Calculated properties

RuAs (Pnma), -1% uniaxial strain along [001]
functional: r²SCAN
lattice parameter a: 5.697 angstrom
cell length b: 3.401 angstrom
unit-cell edge length c: 6.272 angstrom
ρ: 9.618 g/cm³
mean nearest-neighbor separation: 2.456 angstrom
minimum first-shell coordination distance d_min of As: 2.456 angstrom
lab value: RuAs (orthorhombic Pnma, metallic phase): a = 5.724, b = 3.328, c = 6.323 Å (single crystal, 293 K, Pnma setting, single-crystal X-ray diffraction, on the paper's own axes)

Pb2AlNbO6 (P4/mmm, tetragonal), +2% biaxial strain in the (001) plane
functional: GGA-PBE
lattice parameter a: 4.064 angstrom
unit-cell edge length c: 7.766 angstrom
ρ: 8.160 g/cm³
mean nearest-neighbor separation: 2.112 angstrom
minimum first-shell coordination distance d_min of Al: 1.911 angstrom
maximum first-shell bond length around aluminum: 2.032 angstrom

RbInZr2O6 (I-42m, tetragonal), at 4 GPa
functional: GGA-PBE
lattice parameter a: 5.683 angstrom
unit-cell edge length c: 8.290 angstrom
ρ: 5.939 g/cm³
mean nearest-neighbor separation: 2.185 angstrom

LaAgGe2O6 (P4/mmm, tetragonal), at 8 GPa
functional: GGA-PBE
lattice parameter a: 3.756 angstrom
unit-cell edge length c: 7.710 angstrom
ρ: 7.452 g/cm³
mean nearest-neighbor separation: 2.033 angstrom
Ge-site bond length averaged over the 6 nearest neighbours: 1.905 angstrom

Cs4Cu6Te5 (P31m, trigonal)
functional: GGA-PBE
lattice parameter a: 10.69 angstrom
unit-cell edge length c: 6.246 angstrom
ρ: 4.163 g/cm³
mean nearest-neighbor separation: 2.825 angstrom
minimum first-shell coordination distance d_min of Te: 2.454 angstrom
maximum first-shell bond length around tellurium: 2.476 angstrom

3C-silicon carbide (F-43m, cubic)
functional: GGA-PBE
lattice parameter a: 4.379 angstrom
ρ: 3.171 g/cm³
mean nearest-neighbor separation: 1.896 angstrom
minimum first-shell coordination distance d_min of C: 1.896 angstrom
maximum first-shell bond length around carbon: 1.896 angstrom
lab value: a = 4.36 Å (3C, 298 K), density 3.2 g/cm³ (β, powder)

HfTi2Mo3N6 (P3m1, trigonal), -0.8% biaxial strain in the (0001) plane
functional: r²SCAN
lattice parameter a: 2.886 angstrom
unit-cell edge length c: 16.80 angstrom
ρ: 8.852 g/cm³
mean nearest-neighbor separation: 2.158 angstrom
minimum first-shell coordination distance d_min of Ti: 2.105 angstrom
maximum first-shell bond length around titanium: 2.137 angstrom

YAl3O6 (C2/m), +0.75% biaxial strain in the (001) plane
functional: GGA-PBE
lattice parameter a: 10.86 angstrom
cell length b: 3.310 angstrom
unit-cell edge length c: 6.914 angstrom
ρ: 3.744 g/cm³
mean nearest-neighbor separation: 1.851 angstrom
minimum first-shell coordination distance d_min of Y: 2.236 angstrom

BiNi2GaO6 (R3, rhombohedral)
functional: PBE+U
lattice parameter a: 5.262 angstrom
unit-cell edge length c: 14.09 angstrom

Rb2CuV2O7 (Cc, monoclinic)
functional: PBE+U
lattice parameter a: 7.084 angstrom
cell length b: 14.65 angstrom
unit-cell edge length c: 10.06 angstrom
lattice angle β of the conventional cell: 109.9 °

AlSc2N3 (Immm, orthorhombic), +0.5% uniaxial strain along [001]
functional: GGA-PBE
lattice parameter a: 3.084 angstrom
cell length b: 4.458 angstrom
unit-cell edge length c: 9.283 angstrom
ρ: 4.135 g/cm³
mean nearest-neighbor separation: 2.146 angstrom
minimum first-shell coordination distance d_min of Sc: 2.180 angstrom

InAgSi2O6 (I-42m, tetragonal), at 8 GPa
functional: GGA-PBE
lattice parameter a: 5.030 angstrom
unit-cell edge length c: 7.283 angstrom
ρ: 6.757 g/cm³
mean nearest-neighbor separation: 1.916 angstrom
minimum first-shell coordination distance d_min of Si: 1.821 angstrom
maximum first-shell bond length around silicon: 1.826 angstrom

Co2NiCu2 (R3m, rhombohedral), -0.5% biaxial strain in the (0001) plane
functional: GGA-PBEsol
lattice parameter a: 2.456 angstrom
unit-cell edge length c: 30.57 angstrom
ρ: 9.470 g/cm³
mean nearest-neighbor separation: 2.433 angstrom
minimum first-shell coordination distance d_min of Cu: 2.456 angstrom
maximum first-shell bond length around copper: 2.533 angstrom

Ca2AgSn (Amm2, orthorhombic)
functional: GGA-PBEsol
lattice parameter a: 4.846 angstrom
cell length b: 3.747 angstrom
unit-cell edge length c: 11.79 angstrom
ρ: 4.759 g/cm³
mean nearest-neighbor separation: 3.079 angstrom

NbSSe (R3m, rhombohedral), +1.6% biaxial strain in the (0001) plane
functional: PBE+D3(BJ)
lattice parameter a: 3.413 angstrom
unit-cell edge length c: 18.03 angstrom
ρ: 5.586 g/cm³
mean nearest-neighbor separation: 2.518 angstrom
minimum first-shell coordination distance d_min of S: 2.468 angstrom
maximum first-shell bond length around sulfur: 2.468 angstrom

cubic cesium silver indium chloride
functional: GGA-PBEsol
lattice parameter a: 10.38 angstrom
ρ: 4.163 g/cm³
mean nearest-neighbor separation: 2.772 angstrom
minimum first-shell coordination distance d_min of Ag: 2.658 angstrom
maximum first-shell bond length around silver: 2.658 angstrom
lab value: a = 10.469 Å (213 K, diffraction)

GaB2As3 (Imm2), +1% biaxial strain in the (001) plane
functional: GGA-PBE
lattice parameter a: 3.625 angstrom
cell length b: 10.94 angstrom
unit-cell edge length c: 5.143 angstrom
ρ: 5.147 g/cm³
mean nearest-neighbor separation: 2.160 angstrom
minimum first-shell coordination distance d_min of B: 2.111 angstrom

Ba2YTaF12 (C222, orthorhombic), -2% uniaxial strain along [010]
functional: GGA-PBEsol
lattice parameter a: 7.720 angstrom
cell length b: 11.16 angstrom
unit-cell edge length c: 5.678 angstrom
ρ: 5.245 g/cm³
mean nearest-neighbor separation: 2.133 angstrom
minimum first-shell coordination distance d_min of Ba: 2.608 angstrom

Ti4AlN3 (P63/mmc, hexagonal), -3% uniaxial strain along [0001]
functional: GGA-PBEsol
lattice parameter a: 2.984 angstrom
unit-cell edge length c: 22.57 angstrom
ρ: 4.970 g/cm³
mean nearest-neighbor separation: 2.152 angstrom
minimum first-shell coordination distance d_min of Al: 2.751 angstrom
maximum first-shell bond length around aluminum: 2.984 angstrom
lab value: unstrained Ti4AlN3 (P63/mmc): a = 2.991, c = 23.396 Å (diffraction), density 4.6 g/cm³ (ceramic)

ScIn3Al2N6 (P3m1), +1.5% uniaxial strain along [0001]
functional: GGA-PBEsol
lattice parameter a: 3.370 angstrom
unit-cell edge length c: 16.67 angstrom
ρ: 5.342 g/cm³
mean nearest-neighbor separation: 2.013 angstrom
minimum first-shell coordination distance d_min of In: 2.110 angstrom
maximum first-shell bond length around indium: 2.205 angstrom

Mg2CdZnS4 (P4mm, tetragonal), at 4.5 GPa
functional: GGA-PBEsol
lattice parameter a: 3.627 angstrom
unit-cell edge length c: 10.26 angstrom
ρ: 4.363 g/cm³
mean nearest-neighbor separation: 2.515 angstrom
minimum first-shell coordination distance d_min of Zn: 2.469 angstrom
maximum first-shell bond length around zinc: 2.565 angstrom

VRh3Co3As4 (P-6m2)
functional: GGA-PBE
lattice parameter a: 7.050 angstrom
unit-cell edge length c: 3.603 angstrom

SnGeTe2 (R-3m, rhombohedral)
functional: GGA-PBEsol
lattice parameter a: 4.305 angstrom
unit-cell edge length c: 21.19 angstrom
ρ: 6.540 g/cm³
mean nearest-neighbor separation: 3.013 angstrom
minimum first-shell coordination distance d_min of Ge: 2.975 angstrom
maximum first-shell bond length around germanium: 2.975 angstrom

Sn2GeSe6 (C2/m, monoclinic), -1.2% biaxial strain in the (001) plane
functional: PBE+D3(BJ)
lattice parameter a: 13.50 angstrom
cell length b: 3.722 angstrom
unit-cell edge length c: 8.955 angstrom
ρ: 5.966 g/cm³
mean nearest-neighbor separation: 2.645 angstrom
minimum first-shell coordination distance d_min of Ge: 2.598 angstrom